Computed values

We ran DFT-PBE on SnSi4C (Cm) (-2.25% biaxial strain in the (010) plane) and found that its longest distance from Si to its first shell of neighbours is 2.545 Å and its strain normal to the (010) plane is 1.399 %.
We ran MEAM (force field) on Fe₃Co₅ (Pmm2) and found that its shear modulus (Hill average) is 78.01 GPa, its Young's modulus (Hill average) is 208.9 GPa, its Poisson's ratio (Hill average) is 0.339, its longitudinal speed of sound in a polycrystal is 6.181 km/s, its transverse speed of sound in a polycrystal is 3.049 km/s and its elastic Debye temperature is 452.4 K.
We ran MACE-MPA-0 (machine-learned potential) on GeZrO₃ (Pm3̄m) and found that its volume is 14.3 Å³ per atom.
When Sr₂H₂ClBr (P4mm) is calculated with GW (G0W0 from PBE), the calculated band gap is 5.90 eV.
We ran DFT-r2SCAN on CoPdSi (P6̄2m) (spins alternating (0001) planes) and found that its density of states within about 0.4 eV of the Fermi level is 0.491 states/eV per atom and its largest spin moment on one atom is 1.255 μB.
When L12 Pt₃In is calculated with AM05 (remark: without LO-TO splitting), the highest zone-center phonon is 191 cm⁻¹.
When Cu₂Ta₂P₃Cl₃ (Amm2) is calculated with DFT-PBEsol, the density of states within about 0.2 eV of the Fermi level is 0.444 states/eV per atom.
Experiment gives SiO2 (P6222) a volume of 13.23 Å³/atom (diffraction). We ran PET-OMAD-S (machine-learned potential) on high quartz (SiO₂) and found that its volume is 13.9 Å³ per atom.
When a sheet of VMoS4 (on the lattice of NbMoS4) is calculated with LDA (VWN), the density of states within about 0.2 eV of the Fermi level is 0.491 states/eV per atom.
When CoCu (P6̄m2) is calculated with MACE-MPA-0 (machine-learned potential), the formation energy is 0.15 eV per atom.
When IrNi₂CuAl₂ (P4̄m2) is calculated with DFT-PBEsol (remark: doubtful), the density of states within about 0.2 eV of the Fermi level is 0.651 states/eV per atom.
When HfZrN2F2 (P-4m2) is calculated with DFT-PBEsol, the electron effective mass is 1.18 electron masses.
We ran DFT-PBE on TaW (Cmmm) (+3% uniaxial strain along [010]) and found that its density of states within about 0.2 eV of the Fermi level is 0.725 states/eV per atom, its mean Fermi velocity is 6.584 10⁵ m/s, its energy relative to the unstrained cell is 10.84 meV/atom and its uniaxial stress, positive in tension is 6.653 GPa.
When ordered GeSe₀.₇₅S₀.₂₅ (Pm3̄m) is calculated with MACE-MPA-0 (machine-learned potential) (remark: without LO-TO splitting), the highest zone-center phonon is 99 cm⁻¹.
When HfNbTi2O8 (Cm) (-0.75% biaxial strain in the (001) plane) is calculated with DFT-PBEsol, the energy relative to the unstrained cell is 1.790 meV/atom and the mean in-plane stress, positive in tension is -2.602 GPa.
When Ca₂BiTaO₆ (P4/mmm) is calculated with DFT-r2SCAN, the formation energy is -2.33 eV per atom.
When ordered W₀.₆Mo₀.₄ (C2/m) (-0.8% biaxial strain in the (001) plane) is calculated with DFT-r2SCAN, the longest distance from W to its first shell of neighbours is 2.743 Å and the strain normal to the (001) plane is 0.622 %.
When TaW₂ (I4/mmm) is calculated with DFT-PBE, the density of states within about 0.2 eV of the Fermi level is 0.389 states/eV per atom, the mean Fermi velocity is 7.601 10⁵ m/s, the shear modulus (Hill average) is 119.4 GPa, the Young's modulus (Hill average) is 311.6 GPa, the elastic constant C11 is 446.9 GPa and the elastic constant C12 is 178.2 GPa.
We ran WC on GeSb₂Te₄ (R3̄m) (+0.5% biaxial strain in the (0001) plane) (remark: doubtful) and found that its density of states within about 0.2 eV of the Fermi level is 0.348 states/eV per atom.
When In₄GaN₃As₂ (R3m) is calculated with PET-MAD-S 1.6 (machine-learned potential), the volume is 19.1 Å³ per atom.
Experiment gives KTcO4 (I41/a) at ambient pressure a volume of 16.99 Å³/atom (diffraction). We ran DFT-PBE on scheelite-type KTcO4 (I41/a) (at 6 GPa) and found that its volume is 15.1 Å³ per atom.
Measurements on WN (δ, WC-type, P-6m2) find a formation enthalpy of -24.5 kJ/mol, or -0.127 eV/atom (298 K). We ran DFT (LDA) on WN (Fm3̄m) and found that its formation energy is -0.09 eV per atom.
When Ge₆S₅Se (P2/m) is calculated with DFT-PBEsol, the volume is 19.4 Å³ per atom.
When Ti₃Co₃Ge₂Si (P6̄2m) (+1% biaxial strain in the (0001) plane) is calculated with DFT-PBEsol, the spin polarisation near the Fermi level is 8.25 %, the largest spin moment on one atom is 0.228 μB, the energy relative to the unstrained cell is 1.477 meV/atom and the mean in-plane stress, positive in tension is 2.015 GPa.